First-principles data

## NaCuC2 [#123]
LDA+SOC results
remark: without LO-TO splitting
ω_max(Γ): 1999 1/cm

## ZnS2C2O6F6 [#148]
r2SCAN+D3(BJ) results
ΔE_f: -1.60 eV atom⁻¹

## Cu2Ga2SeTe3 [#5]
DFT (LDA) results
mean atomic volume: 24.6 Å3/atom

## Cu2STe [#115], (100) biaxial strain, ε = +1.6%
DFT (r2SCAN) results
density of states N(E) averaged over approximately E_F ± 0.2 eV: 0.633 states/eV per atom
Fermi-surface average of v_F: 4.637 10⁵ m/s
direction-averaged Drude plasma frequency: 4.667 eV
orientationally averaged ρλ figure of merit: 12.94 10⁻¹⁶ Ω m²
E_strain: 3.371 meV per atom
mean in-plane normal stress in the tension-positive convention: 1.443 GPa

## CdGe4Te5 [I4/mmm]
DFT (PBEsol) results
mean atomic volume: 25.9 Å3/atom

## MgZn3Te3Se [#38]
hybrid DFT (HSE06) results
bulk modulus B_0: 46 GPa

## Ba2InAsO6 [#225]
hybrid DFT (HSE06) results
mean atomic volume: 13.0 Å3/atom

## Ni3Co [#221], cell parameters taken from Ni3Sn
hybrid DFT (HSE06) results
calculated VBM–CBM gap: 0.00 eV

## barium zincate [#152], under uniaxial strain of -3.6% in the [0001] direction, other dimensions fixed
MACE-MPA-0+D3(BJ) (machine-learned potential) results
E_strain: 8.942 meV per atom
uniaxial stress (+ tensile, − compressive): -4.784 GPa

## Mg4SnSe2Te3 [#160]
DFT (r2SCAN) results
m_e*: 0.24 m₀

## Hf3ZrCN3 [I4mm], on the lattice of Hf3TiCN3
DFT (r2SCAN) results
phonon-limited basal-plane resistivity at 300 K: 10.09 μΩ·cm
c-axis electron-phonon resistivity at 300 K: 19.40 μΩ·cm
EPC constant λ: 0.541
average distance an electron travels between collisions at 300 K: 8.500 nm

## Ba2SrIn2 [P-3m1]
hybrid DFT (HSE06) results
mean atomic volume: 43.6 Å3/atom

## Ti4Mo4C3N [I4mm]
DFT (PBEsol) results
min. optical phonon freq. at Γ (imag. as negative): 137.7 1/cm

## 8H-silicon carbide [#186]
PET-MAD-S 1.6 (machine-learned potential) results
mean atomic volume: 10.3 Å3/atom
expt.: volume 10.34 Å³/atom (8-layer polytype, diffraction)

## Hg4SSeTe2 [#160]
HISS results
calculated VBM–CBM gap: 0.00 eV

## FrBiBr6 [#148]
hybrid DFT (HSE06) results
m_e*: 0.87 m₀